Computed values

* ZnIn2Ga2O7 (P63mc), temperature: 300: Boltzmann equation in r²SCAN avg. lattice thermal conductivity (LTC) at 300 K with the r2SCAN meta-GGA 18.0 W/m-K, r2SCAN BTE phonon thermal conductivity κph in the direction of poorest heat conduction at 300 K 12.73 W/m-K, max-to-min anisotropy ratio of the phonon thermal conductivity at 300 K from r²SCAN BTE calculations 1.62, r2SCAN Boltzmann-equation mean phonon linewidth relative to frequency at 300 K 1.47 %, wave-like tunneling fraction of the lattice thermal conductivity at 300 K from the Boltzmann transport equation with r2SCAN 1.89 %
* wurtzite aluminum nitride (P63mc): r²SCAN average volume per atom 10 Å³ per atom; vs measured: volume = 10.43 Å³/atom (diffraction)
* orthorhombic Tb2Al (Pnma): r²SCAN shear modulus 30 GPa, Young's modulus of elasticity 77 GPa
* hexagonal Tl3Nb4O8 (P-6m2): r²SCAN average volume per atom 15 Å³ per atom
* rhombohedral gallium vanadate (R3c): HSE theoretical direct gap Eg^dir 4.97 eV
* monoclinic YB2C4 (Pm): r²SCAN calculated density 3.70 g/cm³, E_coh per atom 6.99 eV/atom, total DOS at the Fermi energy 0.124 per eV per atom
* cubic LuZrCo4 (F-43m): GGA-PBEsol magnetic moment per atom 0.0 Bohr magnetons per atom
* PbAl2O4 (Ama2): r²SCAN average volume per atom 14 Å³ per atom; vs measured: volume = 14.14 Å³/atom (diffraction)
* monoclinic K3NaGa4O8 (P21): Boltzmann equation in r²SCAN max-to-min anisotropy ratio of the phonon thermal conductivity at 300 K from r²SCAN BTE calculations 1.46, r2SCAN BTE phonon thermal conductivity κph in the direction of poorest heat conduction at 300 K 1.43 W/m-K, average frequency-normalised phonon broadening at 300 K at the r2SCAN level 4.5 %, isotropic average of the lattice thermal conductivity tensor at 300 K (Boltzmann transport, r2SCAN meta-GGA) 1.79 W/m-K
* Hf6O (P-31c), (0001) surface: r²SCAN electron work function 4.2 eV
* trigonal Ti4Si2N7 (P-3m1): r²SCAN reflectance difference between polarizations at 555 nm 1 points
* rhombohedral Be2Ni3O8 (R-3m): r²SCAN+U+rVV10 compression modulus 177 GPa
* 6H-gallium nitride (P63mc), temperature: 300: Boltzmann equation in r²SCAN avg. lattice thermal conductivity (LTC) at 300 K with the r2SCAN meta-GGA 161.0 W/m-K, r2SCAN BTE phonon thermal conductivity κph in the direction of poorest heat conduction at 300 K 128.84 W/m-K, max-to-min anisotropy ratio of the phonon thermal conductivity at 300 K from r²SCAN BTE calculations 1.37, r2SCAN Boltzmann-equation mean phonon linewidth relative to frequency at 300 K 0.20 %, wave-like tunneling fraction of the lattice thermal conductivity at 300 K from the Boltzmann transport equation with r2SCAN 0.00 %; vs measured: GaN (wurtzite, P63mc): thermal conductivity = 2.2 W/(cm K) (300 K)
* Lu2Sc2Te3Se2S2 (P-1): r²SCANh theoretical band gap 1.0 eV
* trigonal LuScMo2C4 (P-3m1): r²SCAN with the coupling to phonons r2SCAN Sommerfeld coefficient 26.80 mJ/(mol K²)
* rhombohedral copper monosulfide (R-3m): r²SCAN magnetic moment per atom 0.0 Bohr magnetons per atom
* rhombohedral barium hexafluorotitanate (R-3m): r²SCAN+rVV10 average volume per atom 14 Å³ per atom
* SnSi (F-43m), temperature: 300: Boltzmann equation in the hybrid HSE06 Tr(κph)/3 at 300 K at the HSE06 level 88.1 W/m-K, lattice contribution to the thermal conductivity at 300 K, minimized over direction (Boltzmann equation, HSE06 hybrid functional) 88.12 W/m-K, κL anisotropy (max/min) at 300 K from the HSE06 phonon BTE 1.00, mean relative phonon linewidth at 300 K (BTE, HSE06) 0.12 %, wave-like tunneling fraction of κL at 300 K from the Boltzmann transport equation with HSE06 0.32 %
* orthorhombic MgAl2GeAs4 (Pmn21): r²SCAN formation energy from the elements -0.5 eV/atom
* monoclinic Te8S (C2), temperature: 300, bands: hse06, carriers: holes, doping: 19: strained cells' stresses (r²SCAN+rVV10) P-wave modulus M as provided to AMSET 40 GPa
* Cu2HfTa2WO11 (C2/c): r²SCAN+U average volume per atom 12 Å³ per atom
* monoclinic GaAl3P2S3 (P21): r²SCANh static relative permittivity 8
* monoclinic VWO4 (P21/c): r²SCAN+U compression modulus 228 GPa
* rosiaite-type calcium metaantimonate, carriers: electrons: a model fitted to full electron-phonon transport (PBEsol, on bands fitted to HSE06's) highest direction-averaged electron power factor (PF), modelled by a fit to full matrix elements 2.6 μW/(cm K²)
* orthorhombic Tb3Au5Zn6 (Immm), (013) surface: r²SCAN surface energy σ 1.2 J/m^2
* rhombohedral SrHg3Ti4O12 (R-3): G0W0 with the Wannier-Mott model (from r²SCAN) (remark: with the binding by the Wannier-Mott model) theoretical optical energy gap from BSE on top of G0W0 3.48 eV, lowest zero-momentum exciton energy EX (G0W0/BSE) 3.48 eV
* orthorhombic Ba3Be4Si4B4O21 (Pmn21): r²SCAN energy relative to the most stable decomposition products 17 meV atom⁻¹
* tetragonal cadmium fluoride (P42/mnm), temperature: 300: Boltzmann equation in r²SCAN isotropic average of the lattice thermal conductivity tensor at 300 K (Boltzmann transport, r2SCAN meta-GGA) 2.73 W/m-K, r2SCAN BTE phonon thermal conductivity κph in the direction of poorest heat conduction at 300 K 2.51 W/m-K, max-to-min anisotropy ratio of the phonon thermal conductivity at 300 K from r²SCAN BTE calculations 1.26, r2SCAN Boltzmann-equation mean phonon linewidth relative to frequency at 300 K 6.88 %, wave-like tunneling fraction of the lattice thermal conductivity at 300 K from the Boltzmann transport equation with r2SCAN 11.88 %; vs measured: CdF2 (Fm-3m): thermal conductivity = 4.4 W/(m K) (300 K, steady-state longitudinal heat flow)
* monoclinic InSb3O6 (C2), gap: G0W0, wavelength: 193, period: 100, width: 30, height: 150: r²SCAN+rVV10 with the gap of G0W0@r²SCAN, with independent particles film n at 193 nm 2.36, optical constant k of the film at 193 nm 1.13
* cubic Li2PtSb (F-43m), (331) surface: r²SCAN surface energy σ 0.7 J/m^2
* orthorhombic Sc3Pd2AuSiSb2 (Imm2): GGA-PBEsol magnetic moment per atom 0.0 Bohr magnetons per atom
* rhombohedral lutetium scandate (R-3), (11-20) surface: r²SCAN+rVV10 surface energy σ 1.7 J/m^2